Pd3Bi2Se2 in C2/m, +1% biaxial strain in the (010) plane; GGA-PBE; atomic volume: 23.2 Å³ per atom
In4Au in C2/m, monoclinic, uniaxially strained by +0.8% along [010]; PET-OMat-S (machine-learned potential); atomic volume: 26.3 Å³ per atom
TiMoAl6 in C2/m; r2SCAN meta-GGA; atomic volume: 15.1 Å³ per atom
CuGaSeTe in I212121; DFT-LDA (remark: doubtful: the gap is so narrow that the bands may be crossed or inverted); calculated smallest direct gap: 0.132 eV; vs experimental value: CuGaSeTe (I-42d): band gap = 1.5 eV (film, optical transmittance and reflectance)
orthorhombic TiLa2O5, under biaxial strain of -1% in the (001) plane; GGA-PBEsol; calculated smallest direct gap: 3.566 eV
Sn2TiS2Se4 in P3m1, trigonal, uniaxially strained by -1% along [11-20]; HSEsol (remark: doubtful: the step to a band edge, which was taken from another method's bands, may not hold here); calculated smallest direct gap: 0.755 eV
AlGaCO in P3m1, trigonal, uniaxially strained by +3.6% along [0001]; GGA-PBEsol (remark: without LO-TO splitting); maximum zone-center phonon frequency (no LO-TO splitting): 661 cm⁻¹
SnGeSeTe in Pmn2_1, orthorhombic, uniaxially strained by +1.5% along [100]; rev-vdW-DF2; atomic volume: 28.1 Å³ per atom